Compound  Space group  Case  Functional  Computed Eg (direct) [eV]  measured
beta-beryllium oxide  -  +2.4% (001) biaxial strain  DD-PBE0  10.31  unstrained BeO (P63mc): band gap = 10.6 eV
Mg3HgS4  P-43m  -2.25% uniaxial strain along [001]  HSE06 hybrid DFT  2.831  -
Ag2TiCl6  R-3  -  HSE06 hybrid DFT  2.831  -
strontium oxide (SrO)  F-43m  fixed BaO cell  DD-r2SCANH  5.346  SrO (Fm-3m): smallest direct gap = 5.79 eV (at X, at an unstated temperature, by optical measurements, on a single crystal)